First-principles data

At the DFT-HSE06 level, Na3EuBi2S6 (#12) shows an average volume per atom of 23.8 Å^3/atom.
At the DFT-r2SCAN level, HfZr2Cu (#123) (+1.6% isotropic strain within the (001) plane) shows an average volume per atom of 20.2 Å^3/atom.
According to DFT (LDA), chalcopyrite ZnSiSb2 has an average volume per atom of 26.6 Å^3/atom.
At the DFT (LDA) level, PtCu (Pm-3m) shows an average volume per atom of 12.8 Å^3/atom.
At the HISS level, NaAgCdSiTe4 (#82) shows an average volume per atom of 33.0 Å^3/atom.
According to MEAM (force field), Si5C (#119) (under an applied pressure of 2.5 GPa) has an average volume per atom of 16.4 Å^3/atom.
At the DFT-r2SCAN level, PtRhB2 (#119) (under an applied pressure of 4.5 GPa) shows an average volume per atom of 13.1 Å^3/atom.
According to r2SCAN+SOC, La5YAu4Ag2 (#107) has an average volume per atom of 26.4 Å^3/atom.
At the DFT-HSE06 level, ordered CdS0.6Se0.4 (#119) (+2% axial strain in the [001] direction) shows an average volume per atom of 26.9 Å^3/atom.
At the optB88-vdW level, A15 Ta3Au shows an average volume per atom of 17.9 Å^3/atom. Experiment gives it a volume of 17.78 Å³/atom (diffraction).
At the DFT-PBEsol level, Mg2LaZn2 (#69) shows an average volume per atom of 22.3 Å^3/atom.
At the DFT-r2SCAN level, Pb2CdSnS4 (#25) shows an average volume per atom of 24.5 Å^3/atom.
At the DFT-r2SCAN level, Ba2Nb2O7 (#12) shows an average volume per atom of 20.4 Å^3/atom.
According to PET-OMat-S+D3(BJ) (machine-learned potential), ordered Ba0.5Ca0.5Te (#123) has an average volume per atom of 37.6 Å^3/atom.
According to DFT (LDA), B3As2Sb (#156) has an average volume per atom of 14.6 Å^3/atom.
According to DFT-r2SCAN, CaMgAgY (#216) (+3.6% axial strain in the [110] direction) has an average volume per atom of 26.8 Å^3/atom.
At the r2SCAN+D3(BJ)-ATM level, TlGaCl2F4 (#12) shows an average volume per atom of 16.2 Å^3/atom.
At the DFT (LDA) level, Nb3Ru (#12) shows an average volume per atom of 16.0 Å^3/atom.
According to MACE-MPA-0+D3(BJ) (machine-learned potential), Zn2GeO4 (Cmc21) has an average volume per atom of 9.8 Å^3/atom. Experiment gives Zn2GeO4 (R-3) a volume of 13.41 Å³/atom (diffraction).
At the DFT (LDA) level, MgIr3 (#44) (under an applied pressure of 3 GPa) shows an average volume per atom of 13.9 Å^3/atom.
At the WC level, AgCuSn2 (#123) shows an average volume per atom of 19.7 Å^3/atom.
According to r2SCAN+SOC, Sr2Ag (#140) has an average volume per atom of 38.2 Å^3/atom.
According to DFT-HSE06, Sc2SbAsO6 (R3m) has an average volume per atom of 14.7 Å^3/atom.
According to DFT-r2SCAN, CdHg2Se3 (Cmc21) has an average volume per atom of 29.3 Å^3/atom.